According to PET-OMAD-S (machine-learned potential), B1 AgF has a volume of 14.5 Å³ per atom. Experiment gives it a volume of 14.89 Å³/atom (diffraction).
According to PET-MAD-S 1.6 (machine-learned potential), ordered Zr<sub>0.75</sub>Hf<sub>0.25</sub>O<sub>2</sub> (Pmm2, No. 25) (+2% uniaxial strain parallel to [001]) has a volume of 11.4 Å³ per atom.
According to DFT-PBE, Zn3S2Te (I-4m2) has a volume of 23.0 Å³ per atom.
At the DFT (LDA) level, WMo<sub>6</sub>CrN<sub>8</sub> (Pm, No. 6) shows a volume of 9.5 Å³ per atom.
According to revPBE, ZnCu<sub>2</sub> (I4/mmm, No. 139) ((001) biaxial strain, ε = +1%) has a volume of 13.1 Å³ per atom.
At the DFT-PBE level, Ge3Si (P-4m2) (+1% uniaxial strain along [001]) shows a volume of 22.9 Å³ per atom.
At the PET-OMat-S+D3(BJ) (machine-learned potential) level, ordered GaSe<sub>0.5</sub>S<sub>0.5</sub> (P3m1, No. 156) (-1% uniaxial strain parallel to [11-20]) shows a volume of 22.8 Å³ per atom.
According to DFT-r2SCAN, Na<sub>3</sub>TlF<sub>6</sub> (Fm-3m, No. 225) has a volume of 15.8 Å³ per atom.